DFT results

[r2SCAN meta-GGA] ZrO2 in Pnma, (010) facet, 4.0 Å film: computed smallest direct gap = 5.362 eV [lab value: bulk ZrO2 (monoclinic, P21/c): smallest direct gap 5.3 eV (electron energy loss spectroscopy)]